Computed values

| Compound | Symmetry | Case | Functional | Remark | Result | lab value |
|---|---|---|---|---|---|---|
| Y₃Rh₂ZnAu₂ | No. 40 | - | PET-OMAD-S (machine-learned potential) | - | formation energy per atom -0.76 eV/atom | - |
| NiFe | - | (110) film, about 10 Å thick ({110} on the underlying cubic axes), with Mo for the outermost Fe | DFT (PBEsol) | - | electronic DOS in a window of about ±0.2 eV centered on the Fermi energy 1.386 states/eV per atom; spin polarization around the Fermi energy -29.58 %; max. atomic spin moment ms 2.504 Bohr magnetons | - |
| Fr3CuAg2Sb2 | C2/m | - | N12 | - | θD^el 100.1 K | - |
| TlSe-type In₀.₅Ga₀.₅Te | - | Ge_Ga, 1/8 substitution | hybrid DFT (HSE06) | doubtful: it includes the strain energy of another functional's geometry | energy of substitution 1.34 eV | - |
| Co₂AgCu₄ | No. 160 | - | DFT (r2SCAN) | - | electronic DOS in a window of about ±0.4 eV centered on the Fermi energy 0.474 states/eV per atom; spin polarization around the Fermi energy -42.10 %; max. atomic spin moment ms 1.994 Bohr magnetons | - |
| Ba₄Pd₃Cu | No. 25 | Li_Pd (site 1 of 3), 1/12 substitution | hybrid DFT (HSE06) | - | electronic DOS in a window of about ±0.4 eV centered on the Fermi energy 0.452 states/eV per atom | - |
| Sc3InAl2N6 | C2/m | - | DD-RSH-CAM | - | calculated largest eigenvalue gap in the neighborhood of the Fermi level 2.837 eV; calculated HOMO-LUMO energy gap ΔEHL 2.837 eV | - |
| ordered Nb₂Mn₃Si₀.₅Ge₀.₅ | No. 164 | - | PBEsol+SOC | - | magnetic moment 0.50 Bohr magnetons per atom | - |
| CdZn₂S₂Te | No. 44 | P_Te, 1/5 substitution | r2SCAN+D4 | - | total spin moment ms of the cell 1 Bohr magnetons; max. atomic spin moment ms 0.290 Bohr magnetons | - |
| Al2Se5 | C2/m | - | N12-SX | - | calculated minimum direct band gap 2.432 eV | - |
| Sc5O2 | C2/c | C substituting for O, 12.5% C | hybrid DFT (HSE06) | - | electronic DOS in a window of about ±0.4 eV centered on the Fermi energy 0.669 states/eV per atom | - |
| BaCaZnSb₂ | No. 36 | V_Zn⁰, periodic cell with 30 atoms | DFT (r2SCAN) | - | average nearest-neighbor outward relaxation at the defect site 0.085 Å; largest atomic shift in the host crystal 0.251 Å | - |
| Cu₈Al₃(100) | No. 12 | film 8.0 angstroms in thickness | EAM (force field) | - | surface energy 1.58 J m-2 | - |
| GeSi₆C(112̄0) | No. 160 | film 3.7 angstroms in thickness | DFT (LDA) | - | calculated band gap 0.55 eV | - |
| HfPd₃ | No. 166 | - | DFT (r2SCAN) | - | mean atomic volume 15.8 Å3/atom | HfPd3 (P63/mmc): volume 15.57 Å³/atom (diffraction) |
| SrRuIr₂Ga₄ | No. 166 | Na_Sr, 1/4 substitution | hybrid DFT (HSE06) | - | energy of substitution 1.63 eV | - |
| Ti6Ni7Al16 | Fm-3m | neutral Ti vacancy, 29-atom cell, from the pure elements | r2SCAN+rVV10 | doubtful: it includes the strain energy of another functional's geometry | formation energy 2.90 eV | - |
| BaSr₂Pd₂ | No. 36 | - | DFT (PBEsol) | - | formation energy per atom -0.45 eV/atom | - |
| Pb₂CdSeTe₂(010) | No. 44 | film 12.4 angstroms in thickness | hybrid DFT (HSE06) | - | CBM depth below vacuum 3.91 eV | - |
| In2Ga3P5 | I-4m2 | - | HSEsol+SOC | - | calculated band gap 1.81 eV | Ga0.6In0.4P (alloy, F-43m): band gap 1.85 eV (approximate, 30-35 nm film made by In ion implantation into GaP(111) and annealing) |
| In₅N₂AsSb₂(010) | No. 8 | film 4.0 angstroms in thickness | DFT (PBEsol) | - | calculated band gap 1.45 eV | - |
| beta-Y2Si2O7 | C2/m | Ge substituting for O (site 3 of 3), 7.14% Ge | M06-2X | - | calculated largest eigenvalue gap in the neighborhood of the Fermi level 4.575 eV; calculated HOMO-LUMO energy gap ΔEHL 4.575 eV | - |
| HgTe | No. 216 | - | WC+SOC | - | calculated HOMO-LUMO energy gap ΔEHL 0.000 eV | - |
| MgO | Ibam | neutral O vacancy (site 1 of 3), 48-atom cell | B1WC | doubtful | calculated largest eigenvalue gap in the neighborhood of the Fermi level 2.378 eV | undoped MgO (magnesia, Fm-3m): band gap 7.8 eV |